First-principles data

MgCdZnS3 [Cm, No. 8] by MS0 => formation enthalpy -1.02 eV/atom
NaLi2N [I-4m2, No. 119] by WC (remark: doubtful: the gap is so narrow that the bands may be crossed or inverted) => theoretical Eg^dir 0.368 eV
Cd2Zn3S4Se [I-4m2, No. 119] by DFT-r2SCAN => effective mass of electrons 0.17 m₀
SrIrZn2 [R3m] by DFT-r2SCAN => theoretical bandgap energy 0.00 eV
MgGa2 [P6/mmm] by DFT-PBEsol => atomic volume 18.1 Å3/atom [experiment: MgGa2 (P63/mmc): volume 19.01 Å³/atom (diffraction)]
Li2RuIn [F-43m, No. 216] by SevenNet-l3i5 (machine-learned potential) => min. optical phonon freq. at Γ (imag. as negative) 151.2 1/cm
Mg4NbO5 [I4/m, No. 87] by DFT-r2SCAN => density of electronic states g(E) within roughly 0.2 eV on either side of the Fermi level 0.525 states/eV per atom
Y2La2ON3 [Pm, No. 6] by DFT-HSE06 => min. optical phonon freq. at Γ (imag. as negative) 104.4 1/cm
LiScAuAl [F-43m, No. 216] by PET-OMat-S (machine-learned potential) => min. optical phonon freq. at Γ (imag. as negative) 167.2 1/cm, Tr(κL)/3 at 300 K 8.620 W/m-K, isotopically pure lattice thermal conductivity κ_pure at 300 K, averaged over x, y and z 8.699 W/m-K
TaRh3 [P6_3/mmc, No. 194] by DFT-r2SCAN => density of electronic states g(E) within roughly 0.2 eV on either side of the Fermi level 0.631 states/eV per atom
SrMgS2O8 [R-3, No. 148] by DFT-HSE06 => formation enthalpy -2.15 eV/atom
SrCa3Cd2O6 [C2, No. 5] by DFT-PBEsol => transverse sound velocity vt of the polycrystalline aggregate 3.422 km s⁻¹, Debye temperature (elastic) 472.9 K
InZn [I4_1/amd, No. 141] by DFT-HSE06 => density of electronic states g(E) within roughly 0.2 eV on either side of the Fermi level 0.340 states/eV per atom, mean Fermi speed 15.85 10⁵ m/s
wolframite-type ScNbO4 [P2/c] by DFT-PBEsol (remark: without LO-TO splitting) => maximum zone-center phonon frequency (no LO-TO splitting) 807 1/cm
MgScAg4 [F-43m, No. 216] by PET-OMat-S (machine-learned potential) => G_VRH 27.74 GPa, isotropic Young's modulus in the Voigt–Reuss–Hill (VRH) scheme 73.97 GPa, elastic modulus C11 100.2 GPa, elastic modulus C12 60.89 GPa, elastic modulus C44 34.97 GPa, highest Gamma-point phonon wavenumber of the calculated cell 247.9 1/cm
Ta3CrMo2Co3Pt3 [P-1, No. 2] by DFT-r2SCAN (remark: doubtful) => atomic volume 14.6 Å3/atom